antifluorite Li$_{2}$S (Fm$\bar{3}$m) / DFT-PBEsol / G$_{Hill}$: 33.69 GPa / E$_{VRH}$: 80.00 GPa / C11: 86.41 GPa / C12: 20.78 GPa / C44: 34.28 GPa / ν$_{VRH}$: 0.187
NiTa$_{3}$ (Pm$\bar{3}$m) / EAM (force field) (remark: doubtful: the cell is unstable against strain in DFT) / C11: 95.00 GPa / C12: 193.5 GPa / C44: 109.1 GPa
tetragonal LiBO$_{2}$, ε$_{biax}$ = +1.5% in the (001) plane, all other strains zero / DFT-PBE / theoretical smallest direct gap: 7.961 eV [experimental value: unstrained LiBO2 (P21/c): optical gap = 7.56 eV (vacuum-UV transmission cutoff)]
Si$_{2}$N$_{2}$O (Cmc2$_{1}$), +3% [010] uniaxial strain / DFT-PBEsol / lowest zone-center optical phonon frequency (negative if imaginary): 163.8 cm-1 / mean κ$_{lat}$ (T = 300 K): 74.18 W/mK / κ$_{l}$,avg (300 K, no isotope scattering): 75.30 W/mK